Computed values

| compound | symmetry | functional | volume [Å³/atom] | experiment |
|---|---|---|---|---|
| rhombohedral FeAl2B6 | R-3m | PBE | 8 | - |
| trigonal Ga3P2As | P-3m1 | PBEsol | 17 | - |
| palladium (Pd) | - | PBE+rVV10L | 15 | volume = 14.71 Å³/atom (diffraction) |
| trigonal Eu3CoTa2O9 | P-3m1 | PBE+U | 13 | - |